First-principles data

Q: What does rev-vdW-DF2 give for TiGa (space group P4/mmm, No. 123) (fixed TiAl cell) (remark: doubtful)?
A: The density of states within about 0.2 eV of the Fermi level is 0.874 states/eV per atom.

Task: estimate the PBEsol result for Na4Ag2Br5Cl (space group Cmmm, No. 65).
Answer: energy of formation -1.25 eV per atom

Q: What does PBEsol+DMFT give for AgCoSe2 (space group I-42d, No. 122)?
A: The largest lasting moment of a d shell in the paramagnet is 2.764 μB and the largest instantaneous moment of a d shell is 2.885 μB.

Task: estimate the optB88-vdW result for B8 AlAs (+1.2% biaxial strain parallel to (0001)).
Answer: volume 19.5 Å³ per atom
In the lab, unstrained AlAs (F-43m) shows a volume of 22.67 Å³/atom (diffraction).